crystal	space group	case	lab value	functional	remark	result
tetragonal KMgAs	P4/nmm, #129	biaxial ε∥ = +1.5%, (100) plane	-	PW91	-	volume 28 Å³/atom
tetragonal SnCdO₂	P4mm, #99	-	-	PBE+D3	-	theoretical smallest direct gap 0.967 eV
trigonal Cd₂STe	P3m1, #156	(0001)-plane biaxial strain: +4.5%, cell clamped out of plane	-	Stillinger-Weber (force field)	-	lowest optical phonon at the zone centre (negative if imaginary) 69.76 cm⁻¹
rock-salt HfN	Fm-3m, #225	-	shear modulus = 202 GPa (cubic), Young's modulus = 530 GPa (fcc), C11 = 679 GPa (rock salt), C12 = 119 GPa (295 K, neutron scattering)	DFT-LDA	-	density of states within about 0.2 eV of the Fermi level 0.295 states/eV per atom; mean Fermi velocity 11.16 10⁵ m/s; shear modulus (Hill average) 177.8 GPa; Young's modulus (Hill average) 447.6 GPa; elastic constant C11 691.4 GPa; elastic constant C12 118.4 GPa
monoclinic Si₂GeO₆	C2, #5	-	-	GGA-PBE	-	shortest distance from O to its first shell of neighbours 1.627 Å; longest distance from O to its first shell of neighbours 1.756 Å
rhombohedral TaRu	R-3m, #166	-	-	rev-vdW-DF2	-	theoretical band gap 0.0 eV
InGa2N3	Cm	+3% biaxial strain in the (001) plane	-	GGA-PBEsol	-	mean electron mass 0.08 m_e
orthorhombic CoCuSi₂	Pmc2₁, #26	biaxial ε∥ = +2.25%, (001) plane	-	GGA-PBEsol	-	density of states within about 0.2 eV of the Fermi level 0.328 states/eV per atom; mean in-plane stress, positive in tension 4.252 GPa
cotunnite-type ZrO₂	-	-	ZrO2 (monoclinic, P21/c): highest zone-centre phonon = 757 cm⁻¹ (highest Raman-active mode, Raman spectroscopy)	GGA-PBEsol	without LO-TO splitting	top optical phonon 678 cm-1
GaInN2	P4/mmm	-	-	GGA-PBE	-	volume 12 Å³/atom
ZrHg3	Pm-3m	-	-	r2SCAN+rVV10	-	bulk modulus 100 GPa
rhombohedral GeBiSbTe₄	R3m, #160	-	-	rVV10	-	lattice constant a 4.391 Å; lattice constant c 42.02 Å; density 6.487 g/cm³; mean distance to the nearest neighbour 3.058 Å
hexagonal SnReSe₄	P-6m2, #187	-	-	PBE+D3(BJ)	-	density of states within about 0.2 eV of the Fermi level 0.533 states/eV per atom
tetragonal CsRb	P4/mmm, #123	biaxial ε∥ = +1%, (100) plane	-	GGA-PBE	-	density of states within about 0.2 eV of the Fermi level 0.988 states/eV per atom; mean Fermi velocity 4.590 10⁵ m/s; energy relative to the unstrained cell 0.378 meV/atom; mean in-plane stress, positive in tension 0.052 GPa
monoclinic In₂B₂P₃As	Pm, #6	-	-	PET-OMat-S (machine-learned potential)	-	bulk modulus 63 GPa
VN	P-6m2	on the lattice of WN	-	GGA-PBEsol	without LO-TO splitting	top optical phonon 431 cm-1
cubic Ni₂RhCo	Fm-3m, #225	-	-	SevenNet-0 (machine-learned potential)	without LO-TO splitting	top optical phonon 237 cm-1
orthorhombic Ni₃Cu₃Si₂	Pmm2, #25	-	-	r²SCAN	-	density of states within about 0.2 eV of the Fermi level 0.473 states/eV per atom
hexagonal KSnSb	P6₃mc, #186	-	-	HSE	-	theoretical smallest direct gap 0.757 eV
monoclinic YLuTa₂O₈	P2, #3	-	-	MACE-MPA-0 (machine-learned potential)	without LO-TO splitting	top optical phonon 783 cm-1
tetragonal YInN₂	P4/mmm, #123	(001)-plane biaxial strain: +2%, cell clamped out of plane	-	GGA-PBE	-	theoretical band gap 0.0 eV
tetragonal HfSnN₂F₂	P-4m2, #115	-	-	GGA-PBEsol	without LO-TO splitting	top optical phonon 604 cm-1
orthorhombic CoPt₃Si₈	Pmmm, #47	-	-	r2SCAN+rVV10	doubtful: it includes the strain energy of another functional's geometry	energy of formation -0.5 eV/atom
GaAl2As3	P3m1	-	-	r²SCAN	-	theoretical band gap 1.5 eV
baddeleyite-type TiO₂	P2₁/c, #14	-	volume = 8.68 Å³/atom (diffraction)	GGA-PBEsol	-	volume 10 Å³/atom
hexagonal Ta₆AsP₅	P-62m, #189	+3% strain along [0001], no Poisson relaxation	-	PET-OMat-S (machine-learned potential)	-	energy relative to the unstrained cell 16.58 meV/atom; uniaxial stress, positive in tension 10.79 GPa
orthorhombic CrGa₄	Immm, #71	-	-	MACE-MPA-0 (machine-learned potential)	not the ground state	energy of formation 0.1 eV/atom
monoclinic Ge₂Sb₂S₅	Cm, #8	uniaxial strain ε = +0.8% along [001]	-	r²SCAN	doubtful: the cells may differ in a second way, such as a distortion that only some of them made, so their differences needn't come from the stated change	volume 24 Å³/atom
h-BN	P6₃/mmc, #194	-	a = 2.504, c = 6.661 Å (hexagonal (h-BN)), density = 2.2 g/cm³ (hexagonal)	r2SCAN+rVV10	-	lattice constant a 2.501 Å; lattice constant c 6.531 Å; density 2.329 g/cm³; mean distance to the nearest neighbour 1.444 Å
cubic Ni₄N	Pm-3m, #221	(110)-plane biaxial strain: +1%, cell clamped out of plane	-	r²SCAN	-	density of states within about 0.2 eV of the Fermi level 1.386 states/eV per atom; spin polarisation near the Fermi level -71.69 %; largest spin moment on one atom 0.818 μB
cubic InP	F-43m, #216	uniaxial strain ε = +2% along [111]	unstrained InP (zinc blende, F-43m): highest zone-centre phonon = 302 cm⁻¹ (confocal micro-Raman)	GGA-PBEsol	without LO-TO splitting	top optical phonon 293 cm-1
wurtzite AlN	-	-	-	r²SCAN	doubtful: it includes the strain energy of another functional's geometry	energy relative to the zinc blende structure -24.95 meV/atom